Compound	Symmetry	System	observed	Theory	Remark	Result
Sr<sub>2</sub>W<sub>3</sub>O<sub>8</sub>	C2/m, monoclinic	-	-	DFT (PBEsol)	-	volume 13.2 Å³/atom
Cr<sub>2</sub>In<sub>2</sub>C	P6<sub>3</sub>/mmc, hexagonal	-	-	TM	-	magnetic moment 0.13 μB/atom
Fe7Pb	I4/mmm	-	-	SCAN	doubtful: it includes the strain energy of another functional's geometry	formation energy 0.15 eV/atom
CeGd<sub>2</sub>In<sub>3</sub>	P4/mmm, tetragonal	-	-	PBEsol+U	-	volume 25.8 Å³/atom
W<sub>2</sub>Mo<sub>2</sub>P<sub>5</sub>As<sub>3</sub>	Cm, monoclinic	-	-	DFT (r2SCAN)	-	volume 15.6 Å³/atom
ZrPtS<sub>4</sub>	P2/m, monoclinic	+0.5% uniaxial strain along [001]	-	rVV10	-	electron effective mass 0.43 m_e
Cs<sub>2</sub>TaCl<sub>4</sub>I<sub>2</sub>	I4/mmm, tetragonal	-	-	OFR2	doubtful: it includes the strain energy of another functional's geometry	formation energy -1.61 eV/atom
Sb<sub>5</sub>Ga<sub>3</sub>N<sub>4</sub>As<sub>4</sub>	R3m, rhombohedral	on the lattice of In5Ga3N4As4	-	DFT (PBEsol)	-	density of states within about 0.4 eV of the Fermi level 0.275 states/eV per atom
RuSn2	I4/mcm	-	-	DFT (PBEsol)	-	formation energy -0.19 eV/atom
FeIn<sub>12</sub>	Im-3, cubic	-	-	DFT (r2SCAN)	-	calculated band gap 0.00 eV
Pt<sub>12</sub>Ni<sub>2</sub>Ru	I4/m, tetragonal	-	-	DFT (r2SCAN)	-	magnetic moment 0.42 μB/atom
ordered SnS<sub>0.2</sub>Se<sub>1.8</sub>	P3m1, trigonal	-	-	DFT (r2SCAN)	-	hole mass (harmonic mean over directions) 0.587 m_e
RhGa<sub>2</sub>Al<sub>6</sub>	P-62m, hexagonal	-	-	mBEEF	-	density of states within about 0.2 eV of the Fermi level 0.276 states/eV per atom
magnesium hexafluorotitanate	P-31c, trigonal	+3% uniaxial strain along [0001]	-	PET-MAD-S 1.6 (machine-learned potential)	-	volume 12.3 Å³/atom
YMnCuAs<sub>2</sub>	I-4m2, tetragonal	-	-	SevenNet-0 (machine-learned potential)	not the ground state	volume 18.1 Å³/atom
LiCu7O4	C2/m	-	-	DFT (PBEsol)	-	volume 12.4 Å³/atom
FeZnSn2O6	R3	-	-	DFT (r2SCAN)	-	magnetic moment 0.41 μB/atom
AgFeRh4Al2	P4/mmm	-	-	optB88-vdW	-	calculated band gap 0.00 eV
Sb4SSeTe4	Cm	-	-	HSE06+D3(BJ)	-	calculated band gap 0.69 eV
HfZrMo<sub>4</sub>O<sub>16</sub>	C2, monoclinic	+1% biaxial strain in the (001) plane	-	AM05	doubtful	hole mass (harmonic mean over directions) 2.082 m_e
iron trigallide	P4<sub>2</sub>/mnm, tetragonal	+1.5% uniaxial strain along [100], other dimensions held	-	hybrid DFT (HSE06)	-	mean distance to the nearest neighbour 2.365 Å; shortest distance from Fe to its first shell of neighbours 2.344 Å; longest distance from Fe to its first shell of neighbours 2.765 Å
MoSn<sub>2</sub>S<sub>2</sub>Se<sub>4</sub>	P3m1, trigonal	at 1.5 GPa	-	r2SCAN+rVV10	-	volume 22.3 Å³/atom
MgLiP	P4/nmm	-	MgLiP (cubic MgAgAs type (C1b, half-Heusler), F-43m): band gap 2.3 eV (powder, 300 K, UV-Vis diffuse reflectance)	HSE12	-	calculated band gap 0.63 eV
Ca2NiLi3Ga4	P-4m2	-	-	DFT (r2SCAN)	-	formation energy -0.30 eV/atom
Zn<sub>3</sub>SeTe<sub>2</sub>	I-4m2, tetragonal	-	-	DFT (PBEsol)	without LO-TO splitting	highest zone-center phonon 207 cm-1
Mg6Rh2Pt	P-3m1	-2% biaxial strain in the (0001) plane	-	PET-OMAD-S (machine-learned potential)	-	volume 16.1 Å³/atom
SnPb<sub>2</sub>S<sub>3</sub>	P-3m1, trigonal	-	-	DFT (PBEsol)	-	calculated band gap 0.00 eV
RbKCu<sub>4</sub>Cl<sub>4</sub>I<sub>2</sub>	Pm, monoclinic	+1.5% biaxial strain in the (100) plane	-	optB88-vdW	doubtful	hole mass (harmonic mean over directions) 3.198 m_e
C<sub>5</sub>H<sub>5</sub>BrClN	Pca2<sub>1</sub>, orthorhombic	at 1 GPa	-	HISS	-	electron effective mass 2.51 m_e
BaRa<sub>2</sub>Sc<sub>3</sub>Si<sub>3</sub>H<sub>3</sub>	R3, rhombohedral	-	-	PET-MAD-S 1.6 (machine-learned potential)	-	formation energy -0.51 eV/atom
BaSc<sub>2</sub>FeO<sub>6</sub>	R-3, rhombohedral	-	-	DFT (r2SCAN)	doubtful	density of states within about 0.2 eV of the Fermi level 0.454 states/eV per atom; spin polarisation near the Fermi level 100 %
Ga<sub>6</sub>AlPSb<sub>6</sub>	Imm2, orthorhombic	-	-	GAM	-	volume 29.6 Å³/atom